Simulation summary

Task: estimate the r2SCAN meta-GGA result for NiRh3O6 (P2/m).
Answer: volume 10.7 Å³ per atom

Q: What does rev-vdW-DF2 give for trigonal Ho2CF2 (P-3m1, trigonal)?
A: The volume is 14.4 Å³ per atom.

Task: estimate the HSE06 hybrid DFT result for CaHf4N6 (Cmcm).
Answer: volume 12.7 Å³ per atom

Q: What does r2SCAN+rVV10 give for tetragonal Y4As3S (I4/mmm, tetragonal)?
A: The volume is 23.6 Å³ per atom.

Task: estimate the r2SCAN meta-GGA result for PuB2C (R-3m).
Answer: volume 11.5 Å³ per atom

Q: What does r2SCAN meta-GGA give for kesterite Cu2ZnGeS4 (I-4)?
A: The volume is 18.5 Å³ per atom.

Q: What does r2SCAN+rVV10 give for tetragonal tin telluride Sn2Te3 (P4/nmm, tetragonal)?
A: The volume is 31.7 Å³ per atom.

Q: What does r2SCAN meta-GGA give for orthorhombic intermetallic HfTiIr (Imma, orthorhombic)?
A: The volume is 17.2 Å³ per atom.

Q: What does r2SCAN meta-GGA give for hexagonal Mg3GeO5 (P63mc, hexagonal)?
A: The volume is 11.3 Å³ per atom.

Measurements on In2O3 (R-3c) find a volume of 12.61 Å³/atom (diffraction).
Task: estimate the r2SCAN+rVV10 result for corundum-type In2O3 (R-3c).
Answer: volume 12.6 Å³ per atom

Q: What does HSE06 hybrid DFT give for tetragonal beryllium zinc tin arsenide BeZnSn2As4 (I-4, tetragonal)?
A: The volume is 23.7 Å³ per atom.

Task: estimate the r2SCAN+U result for triclinic MgV2(AsO4)2F2 (P1, triclinic).
Answer: volume 12.3 Å³ per atom

Q: What does r2SCAN+rVV10 give for orthorhombic intermetallic Sr5In2Bi6 (Pbam, orthorhombic)?
A: The volume is 35.5 Å³ per atom.

Q: What does r2SCAN meta-GGA give for cubic intermetallic LiY12Co6 (Im-3, cubic)?
A: The volume is 24.6 Å³ per atom.

Q: What does r2SCAN+rVV10 give for mu-Ta7Fe6?
A: The volume is 14.7 Å³ per atom.

Experimentally, Bi2S3 (Pnma) has a volume of 25.36 Å³/atom (diffraction).
Task: estimate the optB88-vdW result for bismuthinite (Bi2S3) (Pnma).
Answer: volume 25.6 Å³ per atom